Calculated properties

lanthanum scandium oxide (LaScO3) (space group #11), on the lattice of LaYO3
functional: PW91
conduction-band effective mass: 2.11 mₑ

Al3InN4 (space group #156)
functional: PBEsol
average volume per atom: 11.6 Å3/atom

SnGe (space group #12), +2.25% biaxial strain in the (001) plane
functional: optB86b-vdW
average volume per atom: 24.2 Å3/atom

GeBiInTe4, sheet, +2.4% uniaxial strain along a shortest lattice vector, other dimensions held
functional: SevenNet-0 (machine-learned potential)
strain energy: 1.310 meV per atom
uniaxial stress (tension positive): 0.975 N/m

AlIn2PSb2 (space group #119)
functional: optB88-vdW
C44: 31.89 GPa
ν (Hill average): 0.275
hardness (Vickers, empirical estimate): 3.704 GPa
speed of sound (longitudinal, polycrystalline): 4.087 km/s
speed of sound (shear waves, polycrystal): 2.278 km/s
Debye temperature derived from elastic moduli: 240.2 K

wurtzite cadmium monosulfide
functional: PBEsol
C33: 94.78 GPa
C44: 15.05 GPa
ν (Hill average): 0.371
speed of sound (longitudinal, polycrystalline): 4.168 km/s
speed of sound (shear waves, polycrystal): 1.889 km/s
Debye temperature derived from elastic moduli: 217.8 K
experiment: C33 94.1 GPa (hexagonal, single crystal, 298 K), C44 14.87 GPa (hexagonal, single crystal, 298 K), Poisson's ratio 0.364 (isotropic average of measured elastic constants), longitudinal speed of sound 4.5 km/s (single crystal, 300 K, piezoelectrically active mode), transverse speed of sound 1.8 km/s (300 K), Debye temperature 219 K

Hg3S2Te (space group #119)
functional: PBE
average volume per atom: 30.0 Å3/atom

Al2Ta3Ti3C4 (space group #156)
functional: r²SCAN+rVV10+SOC
calculated band gap: 0.00 eV

ZnMg3O4 (space group #221), +0.75% shear strain between [001] and [110]
functional: PBEsol
conduction-band effective mass: 0.27 mₑ

cubic strontium zirconium trioxide (space group #221), at 4.5 GPa
functional: rigid-ion Morse (force field)
speed of sound (longitudinal, polycrystalline): 8.054 km/s
speed of sound (shear waves, polycrystal): 4.466 km/s
Debye temperature derived from elastic moduli: 613.8 K

Sb2SSeTe (space group #160)
functional: PBE+D3(BJ)
a-axis length: 4.058 angstrom
c: 28.23 angstrom
ρ: 5.965 g/cm3
average nearest-neighbor distance: 2.870 angstrom
min. Te–1NN distance: 2.952 angstrom
first-shell Te bond distance (max.): 2.952 angstrom

V3Mn (space group Cmmm), +1.2% uniaxial strain along [001]
functional: PBE
average volume per atom: 12.7 Å3/atom

MoTa2NbC4 (space group #35)
functional: MACE-MPA-0 (machine-learned potential)
isotropic shear modulus μ (Hill approximation): 105.9 GPa
Young's modulus (Voigt–Reuss–Hill average): 287.4 GPa

BiInSe2 (space group #166)
functional: revPBE+D3(BJ)
average volume per atom: 27.3 Å3/atom

Mo3WS8 (space group #44), +1.5% biaxial strain in the (010) plane
functional: PET-OMat-S+D3(BJ) (machine-learned potential)
average volume per atom: 18.0 Å3/atom

ReMo3S8 (space group #187), -1.5% uniaxial strain along [1-100]
functional: GFN1-xTB (tight binding)
remark: doubtful: it relaxed to a cell whose proportions differ from the given one's by over 8%
density of states within about 0.4 eV of the Fermi energy: 0.201 states/eV per atom
strain energy: 1.383 meV per atom
uniaxial stress (+ tensile, − compressive): -1.669 GPa